1. TiPdGe in P-62m, +1.2% biaxial strain in the (0001) plane: SevenNet-0 (machine-learned potential) cell volume per atom 16 A^3/atom; vs expt.: unstrained TiPdGe (P-62m): volume 15.52 Å³/atom (293 K, diffraction)
2. chalcopyrite MgSiAs2 in I-42d, at 1 GPa: PET-MAD-S 1.6 (machine-learned potential) cell volume per atom 23 A^3/atom
3. AlPtMoTi in Pmmm, no. 47: DFT (PBEsol) cell volume per atom 15 A^3/atom
4. RuSi in Pnma, no. 62: MACE-MPA-0 (machine-learned potential) cell volume per atom 14 A^3/atom
5. AuRb$_3$KICl$_2$ in Pm, no. 6: DFT (r2SCAN) cell volume per atom 40 A^3/atom
6. ordered Mg$_{0.5}$Zn$_{0.5}$O in P$\bar{3}$m1, no. 164, +0.5% axial strain in the [0001] direction: PET-OMat-S (machine-learned potential) cell volume per atom 10 A^3/atom
7. ordered In$_{0.25}$Ga$_{0.25}$Al$_{0.5}$N in P$\bar{4}$2m, no. 111: PET-OMat-S (machine-learned potential) cell volume per atom 12 A^3/atom
8. ordered HgTeSe$_{1.5}$S$_{0.5}$ in Cm, no. 8: rVV10 cell volume per atom 28 A^3/atom
9. Sn$_2$Au$_2$Ba in I4/mmm, no. 139: r²SCAN+SOC cell volume per atom 26 A^3/atom; vs expt.: Sn2Au2Ba (P4/nmm): volume 25.76 Å³/atom (273 K, diffraction)
10. Ta$_2$AlLaO$_8$ in Cmmm, no. 65: r²SCAN+rVV10 cell volume per atom 12 A^3/atom
11. GeSe$_2$ in C222$_1$, no. 20: r²SCAN+D3(BJ) cell volume per atom 30 A^3/atom
12. MgCu in P4/mmm: DFT (r2SCAN) cell volume per atom 15 A^3/atom
13. Cu$_3$WTi$_4$ in P4/mmm, no. 123: DFT (r2SCAN) cell volume per atom 15 A^3/atom
14. MnLaSbO$_6$ in P312, no. 149, -3% (10$\bar{1}$0) biaxial strain: MACE-MPA-0 (machine-learned potential) cell volume per atom 13 A^3/atom
15. In2Ga2N3As in Pmm2, +3.6% biaxial strain in the (010) plane: HSE03 cell volume per atom 17 A^3/atom
16. B2 TiCo in Pm-3m, +2% biaxial strain in the (110) plane: PET-OMat-S (machine-learned potential) cell volume per atom 14 A^3/atom
17. BiIrSe in P2$_1$3, no. 198: r²SCAN+D3(BJ) cell volume per atom 21 A^3/atom
18. Ga2Al5As4Sb3 in R3m: MACE-MPA-0 (machine-learned potential) cell volume per atom 26 A^3/atom
19. Hf3Fe2Ni in P4/mmm, +3% uniaxial strain along [100]: OFR2 cell volume per atom 15 A^3/atom
20. TaZrCo$_4$Si$_4$ in Cmmm, no. 65, -0.8% (001) biaxial strain: hybrid DFT (HSE06) cell volume per atom 13 A^3/atom
21. RbNa2AgO2 in Pnnm: DFT (r2SCAN) cell volume per atom 19 A^3/atom
22. hexagonal diamond Si, -1% axial strain in the [0001] direction: DFT (PBEsol) cell volume per atom 20 A^3/atom; vs expt.: unstrained Si (Fd-3m): volume 20.02 Å³/atom (300 K, diffraction)
23. Al$_2$Mg$_2$Te$_4$Se in P$\bar{3}$m1, no. 164, +1% axial strain in the [1$\bar{1}$00] direction: r²SCAN+D3(BJ) cell volume per atom 28 A^3/atom
24. HfSSe in P3m1, no. 156, -1.5% (0001) biaxial strain: rev-vdW-DF2 cell volume per atom 23 A^3/atom
25. AlZrB$_4$ in Pmmm, no. 47, superlattice period 1 + 1: optB86b-vdW cell volume per atom 9 A^3/atom
26. Hf5TiFe4Ni2 in I4/mmm: DFT (PBEsol) cell volume per atom 15 A^3/atom
27. anti-CdI2-type Ti$_2$O, -1% axial strain in the [1$\bar{1}$00] direction: r²SCAN+D3(BJ)-ATM cell volume per atom 12 A^3/atom
28. In$_2$Nb$_5$Ti in I4/mmm, no. 139: DFT (PBEsol) cell volume per atom 18 A^3/atom
29. Bi$_6$Ag$_3$PtNi$_2$ in R$\bar{3}$, no. 148: DFT (r2SCAN) cell volume per atom 23 A^3/atom
30. TaMo2 in Cmcm: hybrid DFT (HSE06) cell volume per atom 16 A^3/atom
31. NiRuLa in Imma, no. 74: PET-OMat-S (machine-learned potential) cell volume per atom 18 A^3/atom
32. AlB$_3$Sb$_3$As in Pm, no. 6: optB88-vdW cell volume per atom 20 A^3/atom